Computed values

Formula	Symmetry	Case	expt.	Method	Result
Ti₂Cu₃	#139	-	a = 3.13, c = 13.95 Å	r²SCAN	unit-cell edge length a 3.099 angstrom; unit-cell edge length c 14.21 angstrom; ρ_calc 6.968 g/cm^3; average distance from each atom to its closest neighbor 2.587 angstrom; mean nearest-neighbour (NN) distance of copper for a coordination number of 14 2.777 angstrom
TlAlMo₂O₈	#164	neutral Tlᵢ, 36-site supercell, all Δμ = 0 relative to the elemental phases	-	r²SCAN	formation enthalpy 1.86 eV
Cs₃BP₂	#15	-	-	PET-OMat-S (machine-learned potential)	enthalpy of formation -0.43 eV/atom
NaYTl₂Cl₆(11-20) surface	#148	11.3 Å thick film	-	HISS	calculated bandgap 5.15 eV
YLu₃Zn₄P₄O₄	#6	-	-	r²SCAN	electron band mass 0.37 m_0
NiGeO₃(11-20) surface	#148	4.9 Å thick film	-	PBEsol	E_vac − E_VBM 6.11 eV
Fe₅Si₃	#193	-	ordered moment 1.55 μB (Mn5Si3 type, for Fe, other of two inequivalent Fe sites)	r²SCAN	mean density of states in a window of roughly ±0.4 eV centred on EF 0.696 states/eV per atom; spin polarisation near the Fermi level -60.68 %; largest local spin magnetic moment μ_spin 2.307 μB
YScCu2	P4/mmm	-	-	PBEsol	mean density of states in a window of roughly ±0.2 eV centred on EF 0.637 states/eV per atom; average electron speed at the Fermi level 4.449 10⁵ m/s